We ran LDA on Rb3BrI2 (P4/mmm) (remark: without LO-TO splitting) and found that its highest-frequency Γ mode without LO–TO splitting is 109 cm^-1.
We ran GGA-PBEsol on MgS (P63mc) (-0.75% biaxial strain in the (11-20) plane) (remark: without LO-TO splitting) and found that its highest-frequency Γ mode without LO–TO splitting is 395 cm^-1. As measured, unstrained MgS (Fm-3m) has a highest zone-centre phonon of 240 cm⁻¹ (infrared spectroscopy).
When AlB2-type ScZn2 (pressure: 3 GPa) is calculated with r²SCAN (remark: without LO-TO splitting), the highest-frequency Γ mode without LO–TO splitting is 236 cm^-1.
We ran GGA-PBE on chalcopyrite LiInTe2 (I-42d) (remark: without LO-TO splitting) and found that its highest-frequency Γ mode without LO–TO splitting is 310 cm^-1.
When NbSiC2 (R3m) is calculated with MACE-MPA-0 (machine-learned potential) (remark: without LO-TO splitting), the highest-frequency Γ mode without LO–TO splitting is 607 cm^-1.
We ran MACE-MPA-0 (machine-learned potential) on Ga3NPAs (P3m1) (remark: without LO-TO splitting) and found that its highest-frequency Γ mode without LO–TO splitting is 504 cm^-1.
When Zn2PBr (R3m) is calculated with PBE+D3(BJ) (remark: without LO-TO splitting), the highest-frequency Γ mode without LO–TO splitting is 353 cm^-1.
We ran PET-OMAD-S (machine-learned potential) on In2GaP3 (Imm2) (+1.6% axial strain along [010] at fixed cross-section) (remark: without LO-TO splitting) and found that its highest-frequency Γ mode without LO–TO splitting is 344 cm^-1.
When TlCl (Fm-3m) (ε_[001] = +1.5%, uniaxial) is calculated with GGA-PBE (remark: without LO-TO splitting), the highest-frequency Γ mode without LO–TO splitting is 63 cm^-1. Measurements on unstrained TlCl (Pm-3m) find a zone-centre TO phonon of 63 cm⁻¹ (infrared reflectivity oscillator fit).
When cubic perovskite PbMoO3 (Pm-3m) (at 4 GPa) is calculated with PET-OMAD-S (machine-learned potential) (remark: without LO-TO splitting), the highest-frequency Γ mode without LO–TO splitting is 594 cm^-1.
We ran GGA-PBEsol on LiSrGaP2 (I-4m2) (ε_[110] = +1%, uniaxial) (remark: without LO-TO splitting) and found that its highest-frequency Γ mode without LO–TO splitting is 446 cm^-1.
We ran GFN1-xTB (tight binding) on zincblende Si0.5Sn0.5 (ε_[111] = +1%, uniaxial) (remark: without LO-TO splitting) and found that its highest-frequency Γ mode without LO–TO splitting is 359 cm^-1.
When AuCu4In3 (P-6m2) is calculated with PET-OMat-S (machine-learned potential) (remark: without LO-TO splitting), the highest-frequency Γ mode without LO–TO splitting is 214 cm^-1.
When 2H-Si0.5Ge0.5 (+2.4% biaxial (10-10) strain at constant perpendicular cell length) is calculated with PET-OMat-S (machine-learned potential) (remark: without LO-TO splitting), the highest-frequency Γ mode without LO–TO splitting is 384 cm^-1. In experiments on Si0.5Ge0.5 (diamond-type random alloy, Fd-3m), the highest zone-centre phonon is 490 cm⁻¹ (film, 300 K, Raman scattering).
We ran GGA-PBE on GaAlO3 (Pm-3m) (remark: without LO-TO splitting) and found that its highest-frequency Γ mode without LO–TO splitting is 799 cm^-1.
We ran GGA-PBE on NaTlI2 (P4/mmm) (remark: doubtful; without LO-TO splitting) and found that its highest-frequency Γ mode without LO–TO splitting is 101 cm^-1.
We ran PET-OMat-S (machine-learned potential) on WMo2 (P-3m1) (remark: without LO-TO splitting) and found that its highest-frequency Γ mode without LO–TO splitting is 233 cm^-1.
When Mg2YCSb (P4/mmm) is calculated with GGA-PBEsol (remark: without LO-TO splitting), the highest-frequency Γ mode without LO–TO splitting is 517 cm^-1.
When a 2D form of IrO2 is calculated with MACE-MPA-0 (machine-learned potential) (remark: without LO-TO splitting), the highest-frequency Γ mode without LO–TO splitting is 483 cm^-1.
We ran SevenNet-l3i5 (machine-learned potential) on Na3Ag2F5 (I4/mmm) (remark: without LO-TO splitting) and found that its highest-frequency Γ mode without LO–TO splitting is 341 cm^-1.
When FeCo2Ni (C2/m) is calculated with EAM (force field) (remark: without LO-TO splitting), the highest-frequency Γ mode without LO–TO splitting is 308 cm^-1.
We ran GGA-PBEsol on MgPbS2 (Pmmn) (ε_[100] = +1%, uniaxial) (remark: without LO-TO splitting) and found that its highest-frequency Γ mode without LO–TO splitting is 269 cm^-1.
When ordered In0.5Al0.5As0.5Sb0.5 (P3m1) ((10-10) plane strained biaxially by -0.75%) is calculated with SevenNet-0 (machine-learned potential) (remark: without LO-TO splitting), the highest-frequency Γ mode without LO–TO splitting is 305 cm^-1.
When ordered Mg2Ge0.5Si0.5O4 (F-43m) is calculated with rigid-ion Morse (force field) (remark: without LO-TO splitting), the highest-frequency Γ mode without LO–TO splitting is 896 cm^-1.